At the DFT (LDA) level, ordered AlP0.25As0.75 [P-4m2] shows a lowest Γ-point phonon frequency excluding acoustic modes (imaginary reported as negative) of 83.04 1/cm.

According to DFT-PBEsol, Li2AgAsS4 [I-42m] (+4.5% biaxial strain in the (100) plane) has a lowest Γ-point phonon frequency excluding acoustic modes (imaginary reported as negative) of 54.11 1/cm, an orientationally averaged electronic relative permittivity εr,∞ of 6.445 and a long-wavelength index of refraction (isotropic average) of 2.539.

At the DFT (r2SCAN) level, SnMn2CdO6 [R3] (constrained to the ZnMn2SnO6 lattice) shows a lowest Γ-point phonon frequency excluding acoustic modes (imaginary reported as negative) of 127.7 1/cm.

According to hybrid DFT (HSE06), Zn2Mg2STe3 [Pmm2] has a lowest Γ-point phonon frequency excluding acoustic modes (imaginary reported as negative) of 48.78 1/cm.

According to PET-OMat-S (machine-learned potential), Hf2NiGa3 [R-3m] has a lowest Γ-point phonon frequency excluding acoustic modes (imaginary reported as negative) of 81.53 1/cm.

At the DFT (r2SCAN) level, alpha-quartz silica shows a lowest Γ-point phonon frequency excluding acoustic modes (imaginary reported as negative) of 129.3 1/cm, a direction-averaged lattice contribution to the thermal conductivity at 300 K of 6.686 W/m-K, an in-plane (⊥ c) lattice thermal conductivity at 300 K of 5.240 W/m-K, a phonon thermal conductivity along the c-axis at 300 K of 9.577 W/m-K and a lattice thermal conductivity (κxx + κyy + κzz)/3 at 300 K with one isotope per element of 6.701 W/m-K. When SiO2 (P3221) is measured, the thermal conductivity is 7.6 W/(m K) (quartz, 293 K), the thermal conductivity is 7.2 W/(m K) (in the basal plane, 295 K, lock-in micro-thermography) and the thermal conductivity is 0.104 W/(cm K) (quartz, single crystal, along c, 300 K, recommended values, high purity).

According to DFT (r2SCAN), lithium indium telluride (LiInTe2) [P-3m1] (at p = 6 GPa) has a lowest Γ-point phonon frequency excluding acoustic modes (imaginary reported as negative) of 102.9 1/cm.

At the DFT (LDA) level, H4GeNCl3 [R3] (at p = 2 GPa) shows a lowest Γ-point phonon frequency excluding acoustic modes (imaginary reported as negative) of 61.33 1/cm.

At the SevenNet-l3i5 (machine-learned potential) level, Li2KF3 [Immm] shows a lowest Γ-point phonon frequency excluding acoustic modes (imaginary reported as negative) of 114.1 1/cm.

At the DFT-PBEsol level, Au2RhSc [P4/mmm] (ε_[110] = -3%, uniaxial) shows a lowest Γ-point phonon frequency excluding acoustic modes (imaginary reported as negative) of 96.26 1/cm.

According to DFT-PBEsol, ZrSc2Te4 [Cmmm] has a lowest Γ-point phonon frequency excluding acoustic modes (imaginary reported as negative) of 41.18 1/cm.

At the PET-OMat-S (machine-learned potential) level, GaIn2P2Sb [P3m1] shows a lowest Γ-point phonon frequency excluding acoustic modes (imaginary reported as negative) of 39.46 1/cm.